Calculated properties

Compound	Symmetry	Case	Theory	Remark	Result	observed
ilmenite SnCdO$_3$	-	(11$\bar{2}$0)-oriented surface, 11.0 Å thick film	PBE	-	electron affinity 5.6 eV	-
α-Fe	-	-	LDA	-	net magnetic moment μ 2.0 μ_B/atom	saturation moment per atom = 2.22 μB (from saturation magnetisation)
Mg2Zn3O5	Imm2	Ga substituting for Zn (site 2 of 2), 1 in 9	LDA	-	theoretical widest gap in the density of states around E$_F$ 1.176 eV; theoretical gap between the highest occupied and lowest unoccupied levels 0.000 eV	Zn0.6Mg0.4O (alloy, wurtzite, P63mc): optical gap = 4.35 eV (film, 298 K, direct-gap plot, excitonic edge, barrier layer, optical transmittance)
AlInSb$_2$	I$\bar{4}$2d	-	PBE+D3(BJ)	-	average volume per atom 32 A^3/atom	-
InPd$_2$La	P6$_3$/mmc	Lu$_{La}$ center, 1 in every 8 substituted	PBEsol	-	energy of substitution 0.0 eV	-
W2GeSi3	Amm2	(010) surface, 6.9 Å film	PBE	doubtful: it includes the strain energy of another functional's geometry	E$_{surf}$ 2.1 J/m^2	-
VTaTe$_5$Se$_3$	P1	-	PBE	-	electronic DOS in a window of about ±0.4 eV centered on the Fermi energy 0.338 states/eV per atom; DOS spin polarization near E$_F$ -3.36 %; highest spin magnetic moment among all atomic sites 0.638 μ_B; energy relative to the composition-weighted average of TaVTe$_8$ and TaVSe$_8$ in their P422 forms -5.329 meV/atom	-
monoclinic KO$_3$Cl	-	Se$_{Cl}$ center, 1 in every 8 substituted	r2SCAN+D3(BJ)-ATM	-	theoretical widest gap in the density of states around E$_F$ 4.571 eV; theoretical gap between the highest occupied and lowest unoccupied levels 1.265 eV	undoped KO3Cl (P21/m): band gap = 8.0 eV (reflection and photoemission yield spectra)
S	Pm$\bar{3}$m	(11$\bar{2}$0)-oriented surface, 12.5 Å thick film	PBEsol+D3(BJ)	-	E$_{vac}$ − E$_F$ 5.2 eV	S (Fddd): work function = 5.4 eV
Ta5VC6	C2/m	(100) surface, 19.8 Å film	r²SCAN	-	E$_{vac}$ − E$_F$ 3.5 eV	-
Sn$_4$S$_5$Se$_3$	P3m1	-	PBE+D3(BJ)	-	formation enthalpy -0.5 eV/atom	-
arsenopyrite FeAsS	-	(001)-oriented surface, 7.9 Å thick film	PBEsol	doubtful	average nearest-neighbor distance 2.171 Å; vertical distance between the film's topmost and bottommost nuclei 6.072 Å; shortest interatomic distance 2.095 Å	-
NiLiO$_2$	I4$_1$/amd	(001)-oriented surface, 6.3 Å thick film	PBE	-	electronic DOS in a window of about ±0.2 eV centered on the Fermi energy 0.523 states/eV per atom	-
InS	-	sheet	HSE06	-	electron affinity 4.0 eV	-
WPBr	-	sheet	HSE06	-	theoretical bandgap energy 0.9 eV	-
AlScMgO$_4$	R3m	Pb$_{Al}$ center, 1 in every 4 substituted	PBE	-	theoretical widest gap in the density of states around E$_F$ 2.162 eV; theoretical gap between the highest occupied and lowest unoccupied levels 0.000 eV	-